Computed values

ZnCd2Cl6, freestanding sheet, under an in-plane biaxial strain of +3.6% by WC → ionization energy 8.1 eV
Zr3Si3P8 (P-6), at 20 GPa by GGA-PBEsol → density of states within about 0.4 eV of the Fermi level 0.360 states/eV per atom
V2Ti3ZrN6 (Pmm2), (001) plane strained biaxially by +1.6% by PET-MAD-S 1.6 (machine-learned potential) → energy relative to the unstrained cell 7.264 meV/atom, mean in-plane stress, positive in tension 7.355 GPa
GeBiSbSe4 (R3m) by rev-vdW-DF2 → volume 27 Å³ per atom
ordered Sr0.5Ca0.5O (P-6m2), under uniaxial strain of +2% in the [1-100] direction, other dimensions fixed by GGA-PBEsol → hole mass (harmonic mean over directions) 0.783 m_e, energy relative to the unstrained cell 2.854 meV/atom, uniaxial stress, positive in tension 3.280 GPa
Al2Zn3Ge3N8 (Pm) by MACE-MPA-0 (machine-learned potential) (remark: without LO-TO splitting) → highest zone-center phonon 801 cm⁻¹
beta-LiAl (Fd-3m), +2% biaxial strain in the (111) plane by MACE-MPA-0 (machine-learned potential) (remark: without LO-TO splitting) → highest zone-center phonon 360 cm⁻¹
TiS2 (I-42d), at 1 GPa by PET-OMat-S+D3(BJ) (machine-learned potential) → volume 22 Å³ per atom; vs observed: TiS2 (C2/m) at ambient pressure: volume 39.12 Å³/atom (diffraction)
TiZrSr2O6 (P4/mcc), (001) plane strained biaxially by +2% by GGA-PBEsol (remark: doubtful) → electron effective mass 0.76 electron masses
ordered Sn0.0625Si0.4375Ge0.5 (Cm) by LDA → hole mass (harmonic mean over directions) 0.103 m_e
In3GaSe4 (I-42m), +1.5% uniaxial strain along [001] by r²SCAN → lattice constant a 8.099 Å, lattice constant c 6.690 Å, density 5.526 g/cm³, mean distance to the nearest neighbour 2.692 Å, shortest distance from Ga to its first shell of neighbours 2.445 Å, longest distance from Ga to its first shell of neighbours 2.445 Å
Ga2AlPSb2 (P3m1) by GGA-PBEsol → volume 26 Å³ per atom